Calculated properties

compound, space group, case, theory, result, observed
L10 PtFe, -, -, DFT-PBEsol, unit-cell edge length a 3.174 Å; lattice parameter c 2.696 Å; ρ 15.34 g/cm³; average distance from each atom to its closest neighbor 2.618 Å, "a = 2.72, c = 3.72 Å (tetragonal, primitive tetragonal cell, X-ray powder diffraction); PtFe (tetraferroplatinum, tetragonal, P4/mmm): density 15.16 g/cm³"
CaPd₂Ge₂, #139, -, DFT (r2SCAN), unit-cell edge length a 4.289 Å; lattice parameter c 10.20 Å; ρ 7.050 g/cm³; average distance from each atom to its closest neighbor 2.660 Å; shortest center-to-vertex distance in the Ge coordination polyhedron 2.505 Å; maximum first-shell Ge–neighbour separation r_max 2.509 Å, "a = 4.322, c = 9.967 Å (ThCr2Si2-type tetragonal, 300 K, powder XRD)"
CaBe2Ge2-type NdNi₂As₂, -, -, DFT-PBE, unit-cell edge length a 4.211 Å; lattice parameter c 9.464 Å, "a = 4.047, c = 9.86 Å (diffraction)"
Ta3C2, P63/mmc, -, DFT-PBEsol, unit-cell edge length a 3.120 Å; lattice parameter c 15.51 Å; ρ 14.39 g/cm³; average distance from each atom to its closest neighbor 2.162 Å, -
Rb2N2O3Se2S, Pm, +1.6% biaxial strain in the (001) plane, DFT-PBEsol, unit-cell edge length a 5.755 Å; lattice parameter b 6.360 Å; lattice parameter c 6.709 Å; ρ 2.974 g/cm³; average distance from each atom to its closest neighbor 1.769 Å; shortest center-to-vertex distance in the N coordination polyhedron 1.244 Å, -
Zr2Nb3C2N3, R3m, at 3 GPa, DFT (r2SCAN), unit-cell edge length a 3.189 Å; lattice parameter c 38.86 Å; ρ 7.673 g/cm³; average distance from each atom to its closest neighbor 2.228 Å; shortest center-to-vertex distance in the N coordination polyhedron 2.235 Å; maximum first-shell N–neighbour separation r_max 2.310 Å, -
NbN, #186, -, DFT-PBE, unit-cell edge length a 3.187 Å; lattice parameter c 6.009 Å; ρ 6.718 g/cm³; average distance from each atom to its closest neighbor 1.982 Å, "NbN (cubic, Fm-3m): density 8.47 g/cm³ (298 K)"
HfS₂, #186, -, PBE+D3(BJ), unit-cell edge length a 3.602 Å; lattice parameter c 11.66 Å; ρ 6.150 g/cm³; average distance from each atom to its closest neighbor 2.536 Å, "HfS2 (hexagonal, P-3m1): density 6.03 g/cm³ (theoretical density)"
SnGe₃SSe₃, #6, +1.2% uniaxial strain along [010], rev-vdW-DF2, unit-cell edge length a 4.379 Å; lattice parameter b 3.952 Å; lattice parameter c 11.05 Å; ρ 5.258 g/cm³; average distance from each atom to its closest neighbor 2.565 Å; shortest center-to-vertex distance in the Ge coordination polyhedron 2.407 Å, -
MnMoP₂, #187, at 3 GPa, DFT-PBEsol, unit-cell edge length a 3.182 Å; lattice parameter c 11.75 Å; ρ 6.859 g/cm³; average distance from each atom to its closest neighbor 2.316 Å, -
MgZn2O3, Cmc21, -1.5% biaxial strain in the (001) plane, DFT-PBE, unit-cell edge length a 3.248 Å; lattice parameter b 16.78 Å; lattice parameter c 5.339 Å; ρ 4.635 g/cm³; average distance from each atom to its closest neighbor 1.981 Å; shortest center-to-vertex distance in the Mg coordination polyhedron 1.973 Å, -
Sn₂Si₃C₅, #160, -, DFT-PBEsol, unit-cell edge length a 3.274 Å; lattice parameter c 40.38 Å; ρ 5.072 g/cm³; average distance from each atom to its closest neighbor 1.928 Å; shortest center-to-vertex distance in the Si coordination polyhedron 1.847 Å; maximum first-shell Si–neighbour separation r_max 1.983 Å, -
Sc₆InAlN₈, #47, -0.75% uniaxial strain along [100], DFT-PBE, unit-cell edge length a 3.159 Å; lattice parameter b 6.343 Å; lattice parameter c 9.060 Å; ρ 4.789 g/cm³; average distance from each atom to its closest neighbor 2.192 Å; shortest center-to-vertex distance in the Al coordination polyhedron 2.167 Å, -
TaSiCSn, Pmm2, at 5 GPa, DFT (r2SCAN), unit-cell edge length a 2.944 Å; lattice parameter b 3.043 Å; lattice parameter c 7.264 Å; ρ 8.668 g/cm³; average distance from each atom to its closest neighbor 2.117 Å; shortest center-to-vertex distance in the Ta coordination polyhedron 2.670 Å, -
HfZrSi₂O₈, #119, -1% biaxial strain in the (110) plane, DFT-PBE, unit-cell edge length a 6.655 Å; lattice parameter c 5.958 Å; ρ 5.714 g/cm³; average distance from each atom to its closest neighbor 1.719 Å; shortest center-to-vertex distance in the Hf coordination polyhedron 2.135 Å; maximum first-shell Hf–neighbour separation r_max 2.252 Å, -
HfSn₃O₈, #47, at 3 GPa, DFT-PBEsol, unit-cell edge length a 3.533 Å; lattice parameter b 5.049 Å; lattice parameter c 7.214 Å; ρ 8.551 g/cm³; average distance from each atom to its closest neighbor 2.174 Å; shortest center-to-vertex distance in the O coordination polyhedron 2.173 Å, -
EuCo₄Al, #191, -, PBE+U, unit-cell edge length a 8.826 Å; lattice parameter c 3.980 Å, -
Tm₂Fe₂CoPb₅, #72, -, DFT-PBE, unit-cell edge length a 10.33 Å; lattice parameter b 13.51 Å; lattice parameter c 6.532 Å, -
Ni4SiGe3, Pm, -0.8% biaxial strain in the (100) plane, DFT-PBEsol, unit-cell edge length a 5.301 Å; lattice parameter b 3.405 Å; lattice parameter c 5.629 Å; ρ 7.856 g/cm³; average distance from each atom to its closest neighbor 2.307 Å; shortest center-to-vertex distance in the Si coordination polyhedron 2.257 Å, -
PbCrGeO₅, #15, -, PBE+U, unit-cell edge length a 6.912 Å; lattice parameter b 9.080 Å; lattice parameter c 7.252 Å; cell angle beta (conventional cell) 114.0 deg, -
CrMoN2, P63/mmc, +3.6% biaxial strain in the (0001) plane, DFT-PBEsol, unit-cell edge length a 2.838 Å; lattice parameter c 10.66 Å; ρ 7.862 g/cm³; average distance from each atom to its closest neighbor 2.083 Å; shortest center-to-vertex distance in the N coordination polyhedron 2.052 Å; maximum first-shell N–neighbour separation r_max 2.174 Å, -
InNbS4, Cmmm, at 2 GPa, DFT-PBE, unit-cell edge length a 8.366 Å; lattice parameter b 8.819 Å; lattice parameter c 3.626 Å; ρ 4.170 g/cm³; average distance from each atom to its closest neighbor 2.456 Å; shortest center-to-vertex distance in the In coordination polyhedron 2.515 Å, -
pyrite-type MgTe₂, #205, -1.5% biaxial strain in the (111) plane, DFT-PBE, unit-cell edge length a 7.059 Å; ρ 5.281 g/cm³; average distance from each atom to its closest neighbor 2.837 Å; shortest center-to-vertex distance in the Te coordination polyhedron 2.783 Å; maximum first-shell Te–neighbour separation r_max 2.960 Å; ε_⊥ (normal to the (111) plane) 0.990 %, unstrained MgTe2 (Pa-3): a = 7.025 Å (diffraction)
Li₄FeNi₃O₈, #166, -, PBE+U, unit-cell edge length a 5.835 Å; lattice parameter c 14.47 Å, -